Sc2AlN3 [P-3m1, trigonal], on the lattice of Sc2GaN3 by LAK => theoretical band gap Eg 1.05 eV
ScAl5N6 [C2/m, monoclinic], +2% uniaxial strain along [010], other dimensions held by HSE06 hybrid DFT => theoretical band gap Eg 3.82 eV
Ga2AlN3 [R3, rhombohedral] by HSE06 hybrid DFT => theoretical band gap Eg 3.93 eV; vs experiment: Ga2AlN3 (alloy, P63mc): band gap = 4.09 eV (film, photoluminescence peak)
Ag2Ni3Sn2 [Cm] by DFT (PBEsol) => theoretical band gap Eg 0.00 eV
LiTl2InF6 [Fm-3m, cubic], +1% uniaxial strain along [001] by DFT (PBEsol) => theoretical band gap Eg 3.95 eV
PtSe2, two-dimensional (2D) nanosheet, on the lattice of ZrSe2 by HSEsol => theoretical band gap Eg 1.98 eV
NbMoN2 [P-3m1, trigonal], -3% uniaxial strain along [0001] by DFT (PBEsol) => theoretical band gap Eg 0.00 eV
zinc-blende GaP [F-43m, cubic], +1% uniaxial strain along [110] by DFT-LDA => theoretical band gap Eg 1.37 eV; vs experiment: unstrained GaP (F-43m): band gap = 2.26 eV (300 K)
Na2Mg5Sn3 [I4/mmm, tetragonal], +2.25% biaxial strain in the (001) plane by WC => theoretical band gap Eg 0.00 eV
MgScGaO4 [R3m] by DFT-LDA => theoretical band gap Eg 3.14 eV
V2SSe3, two-dimensional (2D) nanosheet, on the lattice of W2SSe3 by DFT (PBE) => theoretical band gap Eg 0.00 eV
In2B3N4P [R3m, rhombohedral] by PBE+D3(BJ) => theoretical band gap Eg 0.00 eV